## Fe2CoNi5 (space group Pmmm), -0.8% biaxial strain in the (100) plane
WC results
net magnetization: 1.30 μ_B/atom

## LuV (space group R-3m)
DFT-LDA results
remark: not the ground state
net magnetization: 0.00 μ_B/atom

## VZr (space group Pm-3m), [001] axis strained uniaxially by -1.2%
PBE+rVV10L results
net magnetization: 0.00 μ_B/atom

## MnPdPtNi<sub>9</sub> (space group P4mm)
r2SCAN meta-GGA results
net magnetization: 0.89 μ_B/atom

## FeI<sub>2</sub>, 2D sheet, strained +2.4% along both in-plane axes
HSE03 results
net magnetization: 1.33 μ_B/atom

## Mn6ZnInC2 (space group P4/mmm)
DFT (PBE) results
net magnetization: 0.99 μ_B/atom

## Ni<sub>3</sub>Fe (space group R-3m), [0001] axis strained uniaxially by -3.6%
DFT (PBE) results
net magnetization: 1.07 μ_B/atom
experiment: unstrained Fe0.25Ni0.75 (Pm-3m): saturation moment per atom 1.22 μB (single crystal, 300 K, atomically ordered, volume magnetization)

## FeCl<sub>2</sub> (space group C2/m)
optB86b-vdW results
remark: not the ground state
net magnetization: 0.00 μ_B/atom
experiment: FeCl2 (R-3m): saturation moment per atom 1.467 μB (single crystal, in a saturating field, 4.2 K, saturation magnetisation above the metamagnetic transition)

## TiBrCl (space group P4/nmm)
WC results
net magnetization: 0.67 μ_B/atom

## Fe<sub>2</sub>CoNi (space group P2/m)
DFT (PBEsol) results
net magnetization: 1.77 μ_B/atom

## AuFeC<sub>2</sub>O<sub>6</sub> (space group R-3)
WC results
remark: not the ground state
net magnetization: 0.48 μ_B/atom

## NaLiFe<sub>2</sub>F<sub>6</sub> (space group Amm2), [001] axis strained uniaxially by +1%
DFT (PBEsol) results
net magnetization: 0.80 μ_B/atom